Simulation summary

Within DFT (PBEsol), Zr3N2 (R-3c, No. 167) (ε_biax = -1.5% in the (10-10) plane) is found to have a volume of 14 Å³/atom.

KRbSe3 (Cmc21, No. 36) was studied in r2SCAN meta-GGA, where its volume equals 33 Å³/atom.

Within DFT (PBE), CSi3 (R3m, No. 160) is found to have a volume of 15 Å³/atom.

Within DFT (PBEsol), LiVF3 (R-3) (-4.5% biaxial strain in the (0001) plane) is found to have a volume of 10 Å³/atom.

In8P3As2Sb3 (P3m1, No. 156) was studied in DFT (PBE), where its volume equals 31 Å³/atom.

Within PET-OMat-S (machine-learned potential), ZrHfSi2O8 (I-4m2, No. 119) is found to have a volume of 11 Å³/atom.

Within PET-MAD-S 1.6 (machine-learned potential), Ag2Se (silver selenide) (P212121, No. 19) (ε_biax = -1.5% in the (001) plane) is found to have a volume of 20 Å³/atom. In experiments on unstrained Ag2Se (P212121), the volume is 19.80 Å³/atom (diffraction).

Al2In5N7 (C2, No. 5) (ε_biax = +1.6% in the (001) plane) was studied in DFT (PBEsol), where its volume equals 14 Å³/atom.

Within PET-OMat-S+D3(BJ) (machine-learned potential), WHfO5 (I4mm, No. 107) is found to have a volume of 20 Å³/atom.

Within PET-OMat-S (machine-learned potential), W5Ni (Cmmm) (at 7.5 GPa) is found to have a volume of 15 Å³/atom.

Within DFT (PBEsol), Tl2Eu (P63/mmc, No. 194) is found to have a volume of 29 Å³/atom. In the lab, it shows a volume of 29.14 Å³/atom (diffraction).

Pb2TiHfO6 (P4/mmm) was studied in r2SCAN meta-GGA, where its volume equals 13 Å³/atom.

Ta2O5 (tantalum pentoxide) (Pmmn, No. 59) (ε_biax = -2.4% in the (001) plane) was studied in SevenNet-0 (machine-learned potential), where its volume equals 14 Å³/atom. In experiments on unstrained Ta2O5 (Pmmm), the volume is 12.73 Å³/atom (diffraction).

Ga4AsP3 (Amm2, No. 38) was studied in DFT (PBE), where its volume equals 22 Å³/atom.

K2ClBr (R-3m, No. 166) ([11-20] axis strained uniaxially by -1.5%) was studied in SevenNet-l3i5+D3(BJ) (machine-learned potential), where its volume equals 33 Å³/atom.

Within DFT (PBE), LaRu3Si2 (P6/mmm) (+3% uniaxial strain along [0001]) is found to have a volume of 17 Å³/atom. As measured, unstrained LaRu3Si2 (P63/m) has a volume of 16.55 Å³/atom (diffraction).

hexagonal Li3P (P63/mmc) (+1% biaxial strain in the (11-20) plane) was studied in DFT (PBE), where its volume equals 15 Å³/atom. In experiments on unstrained Li3P (P63/mmc), the volume is 14.63 Å³/atom (167 K, diffraction).

GaInO3 (R32, No. 155) was studied in DFT (PBEsol), where its volume equals 11 Å³/atom. When GaInO3 (P63/mmc) is measured, the volume is 11.42 Å³/atom (diffraction).

Within r2SCAN+rVV10, PbSn2SiGe4 (Pm, No. 6) is found to have a volume of 27 Å³/atom.

In3Ag7 (P3m1, No. 156) (ε_biax = -1.5% in the (0001) plane) was studied in PBE+D3(BJ), where its volume equals 19 Å³/atom.

NiTiLa2O6 (P4/mmm, No. 123) was studied in MACE-MPA-0 (machine-learned potential), where its volume equals 12 Å³/atom.

Zn3GaAlO6 (R3m) was studied in DFT (PBEsol), where its volume equals 11 Å³/atom.

MoW3Se8 (P-6m2, No. 187) (at a pressure of 4 GPa) was studied in MACE-MPA-0+D3(BJ) (machine-learned potential), where its volume equals 19 Å³/atom.

Within DFT (PBE), NiCoGe2 (Pmc21, No. 26) (ε_biax = +1.5% in the (100) plane) is found to have a volume of 14 Å³/atom.